{"compound": "BeMg4S5", "space_group": "I-4m2", "method": "HSE", "theoretical lowest direct band-gap energy E_dir [eV]": 4.565}
{"compound": "Li4OCl2", "space_group": "I4/mmm", "method": "r2SCAN-L", "volume per atom [Å³/atom]": 12.8}
{"compound": "calcium disulphide", "space_group": "I4/mcm, no. 140", "method": "GLLB-SC", "me* [m₀]": 0.58}
{"compound": "Ir2TaScCa", "space_group": "I-4m2, no. 119", "method": "PET-MAD-S 1.6 (machine-learned potential)", "lowest zone-center optical phonon frequency (negative if imaginary) [cm-1]": 92.35}
{"compound": "NaLiO", "space_group": "P4/nmm, no. 129", "method": "RPA@r2SCAN", "ΔHf [eV atom⁻¹]": -1.43}
{"compound": "IrTi", "space_group": "Cmmm, no. 65", "system": "biaxial ε∥ = -1.5%, (001) plane", "method": "GAM", "D(E) averaged from about 0.2 eV below to about 0.2 eV above EF [states/eV per atom]": 0.862, "mean magnitude of the group velocity on the Fermi surface [10⁵ m/s]": 3.654, "strain energy [meV per atom]": 11.85, "average in-plane stress (tensile positive) [GPa]": -7.092}
{"compound": "Sn2Ta2S7Se", "space_group": "P3m1, no. 156", "system": "ε_[11-20] = -0.75%, uniaxial", "method": "rVV10", "lowest zone-center optical phonon frequency (negative if imaginary) [cm-1]": 17.59}
{"compound": "cadmium diphosphide", "space_group": "I4_122, no. 98", "method": "LDA", "volume per atom [Å³/atom]": 20.9, "expt.": "CdP2 (Pna21): volume 23.07 Å³/atom (diffraction)"}
{"compound": "baddeleyite (zirconium oxide)", "system": "ε_[010] = -3.6%, uniaxial", "method": "evGW0@r2SCAN", "theoretical band-gap energy [eV]": 5.78, "expt.": "unstrained ZrO2 (P21/c): band gap 5.5 eV"}
{"compound": "Ba3As2P", "space_group": "P-62m, no. 189", "method": "vdW-DF3-opt1", "ΔHf [eV atom⁻¹]": -1.13}
{"compound": "AcSeCl", "space_group": "F-43m", "method": "r²SCAN", "highest Γ-point phonon frequency of the simulation cell [cm-1]": 195.0}
{"compound": "Zn2AuBa", "space_group": "R3m, no. 160", "method": "HISS", "volume per atom [Å³/atom]": 26.0}